First-principles data

Compound; Space group; System; Theory; Volume [Å³ per atom]; experimental value
chlorine (Cl); Cmce, no. 64; pressurized to 3 GPa; rev-vdW-DF2; 22; Cl (Cmce) at ambient pressure: volume 27.89 Å³/atom (55 K, diffraction)
Li2CaMgBr6; R3; -; vdW-DF; 28; -
Co2Pt3Ni2; I4mm; +2.4% uniaxial strain along [110]; SevenNet-0 (machine-learned potential); 13; -
BaAl2Zr2O8; P-3; -; LAK; 18; -
Cu2ZnTiS4; I-4, no. 82; -; r²SCAN; 19; -
Ru4NiPt3Al8; I4/mmm, no. 139; -; PET-OMat-S (machine-learned potential); 14; -
Sn2Ge5Se3Te4; Cm, no. 8; ε_biax = +2% in the (100) plane; GGA-PBEsol; 27; -
Ca3Ga4Si2; C2/m, no. 12; uniaxially strained by +2% along [100]; r²SCAN; 22; -